| compound | symmetry | system | theory | result | lab value |
|---|---|---|---|---|---|
| tetragonal GePd₂Si₂ | I4/mmm, tetragonal | constrained to the Ni₂GeSi₂ lattice | DFT (r2SCAN) | density of states within about 0.2 eV of the Fermi level 0.230 states/eV per atom | - |
| orthorhombic CoCuSn₂ | Pmn2₁, orthorhombic | - | WC | density of states within about 0.2 eV of the Fermi level 0.504 states/eV per atom | - |
| RuTi | Pm-3m | on the lattice of RuZr | DFT (LDA) | density of states within about 0.2 eV of the Fermi level 0.293 states/eV per atom; mean Fermi velocity 5.343 10⁵ m/s | - |
| monoclinic Au₃Fe | C2/m, monoclinic | - | DFT-PBE | density of states within about 0.2 eV of the Fermi level 0.672 states/eV per atom; mean Fermi velocity 4.233 10⁵ m/s; spin polarisation near the Fermi level -60.35 %; largest spin moment on one atom 2.922 μB | Au3Fe (alloy, Fm-3m): ordered moment = 3 μB (for Fe, SQUID magnetometry) |
| trigonal Hf₂Ta | P3̄m1, trigonal | - | DFT (r2SCAN) | density of states within about 0.2 eV of the Fermi level 1.198 states/eV per atom | - |
| rock-salt CHf | Fm3̄m, cubic | -3% biaxial strain parallel to (001) | DFT-PBE | density of states within about 0.2 eV of the Fermi level 0.141 states/eV per atom; energy relative to the unstrained cell 46.04 meV/atom; mean in-plane stress, positive in tension -20.48 GPa | - |
| trigonal BiGaGe₂S₅ | P3m1, trigonal | - | r²SCAN+rVV10 | density of states within about 0.2 eV of the Fermi level 0.182 states/eV per atom | - |
| Heusler MnNi₂Sn | Fm3̄m, cubic | - | DFT (r2SCAN) | density of states within about 0.2 eV of the Fermi level 0.524 states/eV per atom; mean Fermi velocity 5.653 10⁵ m/s; spin polarisation near the Fermi level -25.59 %; shear modulus (Hill average) 46.85 GPa; Young's modulus (Hill average) 127.5 GPa; elastic constant C11 173.1 GPa | - |
| orthorhombic Co₃FeMnNi₃ | Pmm2, orthorhombic | - | vdW-DF | density of states within about 0.2 eV of the Fermi level 1.185 states/eV per atom; spin polarisation near the Fermi level -3.96 %; largest spin moment on one atom 2.548 μB | - |
| orthorhombic TaV₂W₃ | Cmmm, orthorhombic | +1.5% strain along the [100] axis, no transverse cell relaxation | DFT (LDA) | density of states within about 0.2 eV of the Fermi level 0.770 states/eV per atom; uniaxial stress, positive in tension 5.830 GPa | - |
| monoclinic FeNiS₄ | P2/m, monoclinic | uniaxial [100] strain of +1% | DFT-PBE | density of states within about 0.2 eV of the Fermi level 0.547 states/eV per atom | - |
| hexagonal CoCu | P6̄m2, hexagonal | - | DFT-PBEsol | density of states within about 0.2 eV of the Fermi level 1.038 states/eV per atom; mean Fermi velocity 3.126 10⁵ m/s; spin polarisation near the Fermi level -66.32 %; largest spin moment on one atom 1.592 μB | - |
| orthorhombic GeNi | Pnma, orthorhombic | - | DFT (r2SCAN) | density of states within about 0.2 eV of the Fermi level 0.279 states/eV per atom | - |
| Ta3Ti3C4 | P3m1 | - | DFT (LDA) | density of states within about 0.2 eV of the Fermi level 0.691 states/eV per atom; largest spin moment on one atom 0.000 μB | - |
| cubic AgCu₂Pb | F4̄3m, cubic | - | DFT (LDA) | density of states within about 0.2 eV of the Fermi level 0.210 states/eV per atom; mean Fermi velocity 11.58 10⁵ m/s | - |
| monoclinic GeNi₃PtSi₃ | Pm, monoclinic | - | DFT-PBE | density of states within about 0.2 eV of the Fermi level 0.295 states/eV per atom | - |